Computed values

DFT-LDA predicts that Be-Ge co-doped wurtzite GaN with 25% Be and 25% Ge on the cation sites (stress-free, Ga24Be12Ge12N48 SQS supercell, one configuration) (remark: not checked against measurements) has a lattice parameter a of 3.055 Å and a cell length c of 4.983 Å.
DFT-LDA gives Ca/Hf co-substituted AlN in the layered hexagonal phase, kept flat, with cation-site fractions of 8.33% and 8.33%, respectively (epitaxial constraint: wurtzite-phase (0001), biaxial strain -3%, single quasirandom configuration, Al40Ca4Hf4N48) (remark: not checked against measurements) a lattice parameter a of 3.090 Å and a cell length c of 4.714 Å.
GGA-PBEsol predicts that rock salt Zn0.67Mg0.33O with La on 4.17% of the cation sites and compensating vacancies on 2.08% of the cation sites (stress-free, one quasi-random Zn29Mg16La2O48 cell) (remark: not checked against measurements) has a lattice parameter a of 4.302 Å.
r2SCAN+rVV10 predicts that zinc and molybdenum co-doped zinc blende GaN, 37.5 at.% Zn and 12.5 at.% Mo on the cation sublattice (stress-free, Ga24Zn18Mo6N48 SQS supercell, one configuration) (remark: not checked against measurements) has a lattice parameter a of 4.559 Å.
DFT-LDA predicts that perovskite BaZrO3 with 1 substitutional Zr_Ba and 1 V_Ba in 8 formula units (lowest-energy arrangement found, fully relaxed cell, space group Pmm2, pseudocubic a ≤ b ≤ c) (remark: not checked against measurements) has a lattice parameter a of 4.072 Å, a lattice parameter b of 4.103 Å, a unit-cell dimension c of 4.123 Å, a volume per f.u. of 68.89 Å3 and an avg. ∠M–X–M (X = anion linking MX₆ octahedra) of 161.4 °.
r2SCAN meta-GGA gives rock-salt GaN co-doped with 8.33 at.% Li and 8.33 at.% Ta (cation basis) (stress-free, Ga40Li4Ta4N48 SQS supercell, one configuration) (remark: not checked against measurements) a lattice parameter a of 4.249 Å.
r2SCAN+rVV10 gives magnesium-substituted bulk GaN in the graphite-like hexagonal phase (sheets held planar, 18.8% of cations substituted, compensated by removing 6.25% of the nitrogen) (stress-free, Ga39Mg9N45 SQS supercell, one configuration) (remark: not checked against measurements) a lattice parameter a of 3.377 Å and a cell length c of 4.546 Å.
GGA-PBEsol predicts that a superlattice of alternating (001) layers of perovskite CaTiO3 and CaHfO3 (stress-free P21 phase, 1 cation planes alternating with 1, pseudocubic frame with a ≤ b) (remark: not checked against measurements) has a lattice parameter a of 3.896 Å, a lattice parameter b of 3.907 Å, a unit-cell dimension c of 3.887 Å, a volume per f.u. of 59.14 Å3, an avg. ∠M–X–M (X = anion linking MX₆ octahedra) of 149.1 ° and a greatest deviation of any interaxial angle from 90° of 1.7 °.
r2SCAN+rVV10 predicts that the polar Pca2₁ phase of Hf0.5Zr0.5O2 with 6.25 cat.% Ca and 12.5 cat.% Ta (stress-free, Hf13Zr13Ta4Ca2O64 SQS supercell, one configuration) (remark: not checked against measurements) has a lattice parameter a of 5.254 Å, a lattice constant b of 5.033 Å and a cell length c of 5.069 Å.
GGA-PBEsol gives layered h-ZnS (constrained to planar sheets) (cell relaxed to zero stress) a lattice parameter a of 3.945 Å and a cell length c of 5.685 Å.
DFT-LDA predicts that Ca/Sn co-substituted AlN in the layered hexagonal phase, kept flat, with cation-site fractions of 16.7% and 16.7%, respectively (stress-free, Al32Ca8Sn8N48 SQS supercell, one configuration) (remark: not checked against measurements) has a lattice parameter a of 3.449 Å and a cell length c of 4.372 Å.
r2SCAN+rVV10 gives rutile TiO2 with 1 Ti replaced by Y and 1 interstitial lithium in a supercell of 16 formula units (lowest-energy config. found, stress = 0, SG P1, ideal rutile axes, a ≤ b) (remark: not checked against measurements; the rutile cell can't hold a distortion that may lower it) a lattice parameter a of 4.613 Å, a lattice parameter b of 4.663 Å, a unit-cell dimension c of 2.983 Å, a volume per f.u. of 32.08 Å3 and a greatest deviation of any interaxial angle from 90° of 0.5 °.
GGA-PBEsol gives the zinc blende polymorph of Al0.75Sc0.25N with an anion-site As fraction of 4.17% (stress-free, Al36Sc12N46As2 SQS supercell, one configuration) (remark: not checked against measurements) a lattice parameter a of 4.543 Å.
r2SCAN+rVV10 predicts that magnesium and silicon co-doped zinc blende Al0.75Sc0.25N, 4.17 at.% Mg and 4.17 at.% Si on the cation sublattice (stress-free, Al32Sc12Si2Mg2N48 SQS supercell, one configuration) (remark: not checked against measurements) has a lattice parameter a of 4.494 Å.
GGA-PBEsol predicts that perovskite-type BaTiO3 in which yttrium replaces 3 of the barium atoms and aluminum replaces 3 of the titanium atoms in 8 formula units (one quasirandom arrangement, vanishing stress tensor, sp. gr. P1, pseudocubic directions labeled so that a ≤ b ≤ c) (remark: not checked against measurements) has a lattice parameter a of 3.872 Å, a lattice parameter b of 3.885 Å, a unit-cell dimension c of 3.901 Å and a volume per f.u. of 58.68 Å3.
r2SCAN meta-GGA gives Ti2AlN in P6_3/mmc (MAX-phase structure) a lattice parameter a of 2.976 Å and a cell length c of 13.617 Å. In experiments on it, a = 2.98, c = 13.61 Å (MAX phase).
DFT-LDA predicts that rutile TiO2 with 3 Ta for Ti and 1 Li for Ti in 16 formula units (lowest arrangement found, stress-free, space group Cm, the ideal rutile cell's axes a ≤ b) (remark: not checked against measurements; the rutile cell can't hold a distortion that may lower it) has a lattice parameter a of 4.594 Å, a lattice parameter b of 4.594 Å, a unit-cell dimension c of 2.940 Å and a volume per f.u. of 31.02 Å3.
GGA-PBEsol gives In2O3 in Ia-3 (bixbyite-type structure) a lattice parameter a of 10.159 Å. Measurements on In2O3 (Ia-3) find a = 10.117 Å (cubic bixbyite).
r2SCAN+rVV10 predicts that Zn/Hf co-substituted GaN in the layered hexagonal phase, kept flat, with cation-site fractions of 16.7% and 16.7%, respectively (epitaxial constraint: wurtzite-phase (0001), biaxial strain -2%, single quasirandom configuration, Ga32Zn8Hf8N48) (remark: not checked against measurements) has a lattice parameter a of 3.193 Å and a cell length c of 5.252 Å.
GGA-PBEsol gives layered hexagonal ZnO doped with 8.33 cat% Cd, held flat (epitaxial constraint: wurtzite-phase (0001), biaxial strain -3%, single quasirandom configuration, Zn44Cd4O48) (remark: not checked against measurements) a lattice parameter a of 3.162 Å and a cell length c of 5.731 Å.
DFT-LDA gives ZnO, layered hexagonal, buckling suppressed by constraint, La dopant on 12.5% and compensating V_cation on 6.25% of cation sites (stress-free, Zn39La6O48 SQS supercell, one configuration) (remark: not checked against measurements) a lattice parameter a of 3.411 Å and a cell length c of 4.588 Å.
GGA-PBEsol gives wurtzite ZnS with Cd on 8.33% of the cation sites (stress-free, one quasi-random Zn44Cd4S48 cell) (remark: not checked against measurements) a lattice parameter a of 3.810 Å and a cell length c of 6.249 Å.
DFT-LDA predicts that wurtzite BeO containing 25 at.% zinc relative to total cations (stress-free, Be36Zn12O48 SQS supercell, one configuration) (remark: not checked against measurements) has a lattice parameter a of 2.798 Å and a cell length c of 4.537 Å.
GGA-PBEsol gives rock salt AlN with B on 16.7% of the cation sites and Lu on 16.7% of the cation sites (stress-free, one quasi-random Al32B8Lu8N48 cell) (remark: not checked against measurements) a lattice parameter a of 4.220 Å.
r2SCAN+rVV10 predicts that ZrO2 (polar orthorhombic, No. 29) doped with Sc on 6.25% of cation sites and Cl on 3.12% of anion sites (stress-free, Zr30Sc2O62Cl2 SQS supercell, one configuration) (remark: not checked against measurements) has a lattice parameter a of 5.296 Å, a lattice constant b of 5.086 Å and a cell length c of 5.106 Å.
DFT-LDA gives B3-type ZnO:Ga with cation-site occupancies of 12.5% Ga and 6.25% compensating vacancies (stress-free, Zn39Ga6O48 SQS supercell, one configuration) a lattice parameter a of 4.487 Å.